Computed values

Q: What does DFT-HSE06 give for geikielite (MgTiO3) in #148 (remark: of the electrons alone, at long wavelengths)?
A: The refractive index (RI) is 2.02 and the birefringence Δn is 0.233.
Experiment gives it a refractive index of 2.19 (geikielite (hexagonal), mean index).

Q: What does DFT-r2SCAN give for L12 NbRh3?
A: The aggregate shear modulus is 159 GPa, the isotropic Young's modulus is 399 GPa, the isotropic Poisson's ratio is 0.257, the elastic modulus C11 is 432 GPa, the elastic modulus C12 is 196 GPa and the elastic modulus C13 is 196 GPa.

Q: What does r2SCAN0 give for monoclinic Ba2TiO4?
A: The theoretical minimum direct band gap is 7.00 eV.

Q: What does optB88-vdW give for cubic Cs2TeI6 in #225?
A: The E_form is -0.88 eV atom⁻¹.

Task: estimate the HSE06+D3 result for orthorhombic perovskite NaMnF3.
Answer: theoretical band-gap energy 4.95 eV

Task: estimate the r2SCAN+rVV10 result for CsCl-type FeAl.
Answer: cohesive energy (Ec) 4.53 eV atom⁻¹

Q: What does DFT-PBEsol give for orthorhombic CsVO3 in #57?
A: The mean atomic volume is 19.0 Å3/atom.
Experiment gives it a volume of 19.11 Å³/atom (diffraction).

Q: What does PBE0 give for W18O49 in P2/m?
A: The E_form is -2.09 eV atom⁻¹.
Measurements on it find a formation enthalpy of -2.13 eV/atom (monoclinic).

Q: What does DFT-PBEsol give for hexagonal MnPtGa in P63/mmc?
A: The spin moment at the Mn site is 3.39 μB.

Task: estimate the HSE06+D3 result for monoclinic K2SiO3 in #14.
Answer: theoretical band-gap energy 5.75 eV

Q: What does revPBE give for tetragonal TmAu2 in #139?
A: The E_form is -0.89 eV atom⁻¹.

Task: estimate the an optimally tuned hybrid with spin-orbit coupling result for rhombohedral BiI3 in #148 (on the r2SCAN+rVV10 structure).
Answer: theoretical minimum direct band gap 2.34 eV
When it is measured, the smallest direct gap is 1.96 eV (single crystal, spectroscopic ellipsometry).

Task: estimate the r2SCAN0 result for chalcostibite CuSbS2 (on the r2SCAN+rVV10 structure).
Answer: theoretical band-gap energy 2.45 eV
Experimentally, CuSbS2 (Pnma) has a band gap of 1.5 eV.

Q: What does revPBE+D3 give for tetragonal LaNiO2 in #123 (remark: in its own antiferromagnetic order)?
A: The magnetization M is 0.00 Bohr magnetons per atom.

Task: estimate the HSE06+D3 result for orthorhombic MgB4 in #62.
Answer: theoretical minimum direct band gap 1.22 eV

Q: What does vdW-DF2 give for monoclinic NaBa2Cu3S5 in #12?
A: The a-axis length is 16.903 Å, the lattice parameter b is 5.835 Å, the length of lattice vector c is 10.642 Å and the lattice parameter β is 98.61 deg.

Task: estimate the revPBE+D3 result for MgSiO3 ilmenite.
Answer: elastic modulus C33 357 GPa, elastic modulus C44 106 GPa and elastic modulus C66 146 GPa
When it is measured, the C33 is 368 GPa (single crystal, Brillouin spectroscopy at room conditions), the C44 is 106 GPa (ilmenite, single crystal) and the C66 is 152 GPa (ilmenite, single crystal).

Task: estimate the BEEF-vdW result for CaSnSiO5 in C2/c.
Answer: bulk modulus 108 GPa

Task: estimate the revPBE+D3 result for monoclinic Sm2O3.
Answer: mean atomic volume 15.0 Å3/atom
When Sm2O3 (C2/m) is measured, the volume is 14.97 Å³/atom (diffraction).

Q: What does BLYP give for rutile FeF2?
A: The aggregate shear modulus is 31.6 GPa, the isotropic Young's modulus is 85.0 GPa, the isotropic Poisson's ratio is 0.344, the elastic modulus C11 is 111 GPa, the elastic modulus C12 is 80.3 GPa and the elastic modulus C13 is 73.4 GPa.
Experimentally, it has a C11 of 121.1 GPa (298 K), a C12 of 98.72 GPa (1.5 K) and a C13 of 93 GPa (at 1.5 K).

Task: estimate the revTPSS result for titanite-type CaSi2O5.
Answer: bulk modulus 169 GPa
As measured, CaSi2O5 (C2/c) has a bulk modulus of 178.2 GPa (single crystal, single-crystal X-ray diffraction to 5.9 GPa).

Task: estimate the revPBE result for D022 VAl3 in I4/mmm.
Answer: mean atomic volume 15.0 Å3/atom

Q: What does OFR2 give for Heusler Ni2HfAl?
A: The mean atomic volume is 13.6 Å3/atom.

Task: estimate the HSEsol result for wurtzite ZnS in #186 (remark: of the electrons alone, at long wavelengths).
Answer: refractive index (RI) 2.28 and birefringence Δn 0.0206
When ZnS (phase not stated) is measured, the refractive index is 2.356 (298 K). When ZnS (wurtzite, P63mc) is measured, the size of the birefringence is 0.02.